DFT results

Formula  Space group  System  Method  Remark  Result  observed
L12 NbRu3  -  Nb-site Cr, 1 of 8 replaced  r2SCAN+rVV10  -  density of states within about 0.4 eV of the Fermi level 1.009 states/eV per atom  -
Ruddlesden–Popper Sr4Cr3O10  -  O-site S (site 4 of 4), 5% S doping  r2SCAN  not the ground state  density of states within about 0.4 eV of the Fermi level 0.352 states/eV per atom; spin polarisation near the Fermi level 98.15 %; net spin moment of the cell 12 μB; largest spin moment on one atom 1.913 μB  -
ZrNi2Al5  C2/m, #12  -  HSE12  -  density of states within about 0.4 eV of the Fermi level 0.176 states/eV per atom  -
YNi3AlB  P6/mmm, #191  neutral interstitial C atom, 36-atom supercell  PBEsol  -  density of states within about 0.4 eV of the Fermi level 0.574 states/eV per atom  -
LaTi2AlO6  Pmc2_1, #26  neutral O vacancy (site 3 of 4), 40-atom supercell  HSE06  -  density of states within about 0.4 eV of the Fermi level 0.192 states/eV per atom  -
Hf3Rh2NiInAl2  Cm, #8  neutral Al vacancy, 27-atom supercell  HSE06  -  density of states within about 0.4 eV of the Fermi level 0.385 states/eV per atom  -
W3Ru3Pt2  Pmmm, #47  neutral Pt vacancy, 32-atom supercell  HSE06  -  density of states within about 0.4 eV of the Fermi level 0.486 states/eV per atom  -
Hf6TiN7  R-3, #148  neutral antisite Ti on the Hf sublattice, 28-atom supercell  HSE12s  -  density of states within about 0.4 eV of the Fermi level 0.303 states/eV per atom  -
cubic TiAl3  -  Al-site Mo, 1 of 24 replaced  PBEsol  -  density of states within about 0.4 eV of the Fermi level 0.505 states/eV per atom  -
Ti4Ru2NiAl9  P4mm, #99  -  r2SCAN+SOC  -  density of states within about 0.4 eV of the Fermi level 0.635 states/eV per atom  -
FeCo4Pt5  Pmmm  -  SOGGA  -  density of states within about 0.4 eV of the Fermi level 1.124 states/eV per atom; spin polarisation near the Fermi level -57.47 %; largest spin moment on one atom 2.990 μB  -
La2IrNi4Sb3  P-4m2, #115  Sb-site Sn (4-fold site), 8.33% Sn doping  HSE06  -  density of states within about 0.4 eV of the Fermi level 0.570 states/eV per atom  -
CoNi4  I4/m, #87  -  HSE06  -  density of states within about 0.4 eV of the Fermi level 0.347 states/eV per atom; spin polarisation near the Fermi level -43.44 %; largest spin moment on one atom 2.204 μB  -
Mg4Rh3Ni  R-3m  Zn substituting for Mg (next to 3 Ni and 5 Rh), 1 in 16  r2SCAN+rVV10  -  density of states within about 0.4 eV of the Fermi level 0.504 states/eV per atom  -
V4GaC3  P6_3/mmc, #194  -  TM  -  density of states within about 0.4 eV of the Fermi level 0.421 states/eV per atom  -
Ta3MoC2  P3m1, #156  -  AM05  -  density of states within about 0.4 eV of the Fermi level 0.341 states/eV per atom  -
Sn2TaSe6  R-3, #148  -  revTPSS  -  density of states within about 0.4 eV of the Fermi level 0.321 states/eV per atom  -
hexagonal MnCoGe  P6_3/mmc, #194  -  BLYP  -  density of states within about 0.4 eV of the Fermi level 0.849 states/eV per atom; spin polarisation near the Fermi level -18.69 %; largest spin moment on one atom 2.809 μB  ordered moment = 2.4 μB (hexagonal Ni2In-type, for Mn, NMR)
ordered Sc4.5Al1.5N  P-3m1, #164  neutral N vacancy, 28-atom supercell  r2SCAN  -  density of states within about 0.4 eV of the Fermi level 0.853 states/eV per atom  -
delafossite PdCoO2  R-3m, #166  Pd-site Y, 1 of 7 replaced  r2SCAN+SOC  -  density of states within about 0.4 eV of the Fermi level 0.221 states/eV per atom  -
Sr2Rh4PdSb3  P-4m2, #115  neutral Sr vacancy, 30-atom supercell  PBEsol  -  density of states within about 0.4 eV of the Fermi level 0.694 states/eV per atom  -
IrCo10Ni3  P3m1, #156  Ni-site Cu (site 1 of 3), 16.7% Cu doping  r2SCAN  -  density of states within about 0.4 eV of the Fermi level 0.809 states/eV per atom; spin polarisation near the Fermi level -63.02 %; net spin moment of the cell 41.15 μB; largest spin moment on one atom 2.080 μB  -
PdAu2Ag5  Pbam, #55  neutral antisite Au on the Pd sublattice, 32-atom supercell  r2SCAN  -  density of states within about 0.4 eV of the Fermi level 0.281 states/eV per atom  -
Pt2B  Fddd, #70  neutral Pt interstitial, 24-atom supercell  r2SCAN-L  -  density of states within about 0.4 eV of the Fermi level 0.368 states/eV per atom  -